Calculated properties

tetragonal BaMnGa₂Ge (P4/mmm) by WC => computed band gap Eg 0.00 eV
tetragonal Nb₃Cu₂ (I4/mmm) by vdW-DF-cx => DOS within ~0.4 eV of EF 0.603 states/eV per atom
trigonal ordered Ba₂BO₃Br₀.₅Cl₀.₅ (P3m1) by MACE-MPA-0 (machine-learned potential) => shear modulus (VRH average) 18.88 GPa, E_VRH 48.98 GPa, maximum zone-centre phonon frequency ω_max of the modelled cell 1163 cm⁻¹, Ba₂BO₃Br–Ba₂BO₃Cl mixing energy (P-3m1 endmembers as reference) 1.701 meV per atom, νH 0.297, polycrystalline longitudinal sound velocity 3.873 km/s
D022 ZrAl₃ by DFT-r2SCAN => DOS within ~0.2 eV of EF 0.320 states/eV per atom, average vF 6.401 10⁵ m/s
orthorhombic MoZn₃ (Pmm2), in the MoPd₃ lattice by vdW-DF-cx => computed band gap Eg 0.00 eV
Y2O2BrI (P4mm) by HSE06+D3(BJ) => computed band gap Eg 4.57 eV
paraguanajuatite (Bi₂Se₃), ε_[0001] = -4.5%, uniaxial by r2SCAN+D3(BJ) => cell length a 4.184 Å, lattice parameter c 27.95 Å, density ρ 7.697 g cm⁻³, nearest-neighbor distance averaged over all atoms 2.895 Å, shortest Bi–neighbor distance in the first coordination shell 2.853 Å, longest Bi–X distance (X = first-shell neighbor) 3.065 Å [experiment: unstrained Bi2Se3 (R-3m): a = 4.14, c = 28.59 Å; unstrained Bi2Se3 (paraguanajuatite, R-3m): density = 7.68 g/cm³ (single crystal)]
tetragonal CdGeN₂ (I-42d) by vdW-DF-cx => computed band gap Eg 0.68 eV
BaSrCrTaO6 (F-43m), at 6 GPa by DFT-HSE06 (remark: not the ground state) => computed band gap Eg 3.62 eV
MnP-type PdSi, -1% biaxial strain parallel to (001) by r2SCAN+SOC => cell volume per atom 14.6 A^3/atom [experiment: unstrained PdSi (Pnma): volume = 14.51 Å³/atom (diffraction)]
Au2Cu2TiS4 (I-42m) by HISS => me* 0.95 m0
orthorhombic FePt₂ (Immm) by DFT-PBEsol => lowest q = 0 optical phonon frequency ν_opt (minus sign if imaginary) 103.5 cm⁻¹
Sn2Ge2Se2STe (Pm) by rVV10 => cell volume per atom 27.9 A^3/atom
orthorhombic MgZn₂O₃ (Imm2) by DFT-HSE06 => computed band gap Eg 3.21 eV [experiment: MgZn2O3 (alloy, P63mc): band gap = 3.99 eV (film, optical transmission)]
rhombohedral AlBAs₂ (R3m) by DFT-PBEsol => cell volume per atom 18.0 A^3/atom
monoclinic Na₂LaScSeS₃ (Pm) by PBE0 => computed Eg^dir 3.550 eV